Calculated properties

| Formula | Space group | System | Functional | Remark | Result | measured |
|---|---|---|---|---|---|---|
| cubic antiperovskite Ba₃SnO | - | - | MS-B86bl | - | average volume per atom 33.2 Å³ per atom | volume 32.34 Å³/atom (diffraction) |
| IrRh₃ (110) | Pmmm | 4.4 Å film | SOGGA | doubtful: it includes the strain energy of another functional's geometry | specific surface energy 2.66 J m⁻² | - |
| CaLaPd4Ge2 | P-6m2 | (11-20) surface, 8.7 Å film | PBEsol | - | E_vac − E_F 3.89 eV | - |
| Bi₈Te₃ | R3̄m | - | r2SCAN+rVV10 | - | c33 37.96 GPa; c44 25.42 GPa; ν_VRH 0.266 | - |
| ordered CdS₀.₂Te₀.₆Se₀.₂ | Pm | - | Stillinger-Weber (force field) | - | bulk modulus K 48 GPa | - |
| AgTlSnF₆ | P312 | neutral Liᵢ center, 27-atom cell | r2SCAN | - | theoretical largest energy gap near the Fermi level 2.384 eV; theoretical gap between the highest occupied and lowest unoccupied levels 0.322 eV | - |
| Ta₄IrRuAl₆ | P3̄m1 | - | PBEsol+DMFT | - | max. long-lived d moment (PM state) 0.117 μ_B; maximum short-time (τ = 0) d-shell moment 1.447 μ_B; mass enhancement factor 1.031 | - |
| SrSnO₃ (110) | Cmcm | 12.2 Å film | PBEsol | - | specific surface energy 1.12 J m⁻² | - |
| Pt₃Si (001) | Pnma | 8.3 Å film | HSE06 | doubtful: it includes the strain energy of another functional's geometry | specific surface energy 1.83 J m⁻² | - |
| CaLaNiCu (010) | Amm2 | 3.9 Å film | r2SCAN | - | specific surface energy 0.87 J m⁻² | - |
| MgRh4Se8 | F-43m | - | PBEsol | - | heat of formation -0.47 eV/atom | - |
| Ba2Pd6SiAs | R-3m | (11-20) surface, 10.0 Å film | r2SCAN+SOC | - | mean density of states in a window of roughly ±0.2 eV centred on E_F 0.282 states/eV per atom | - |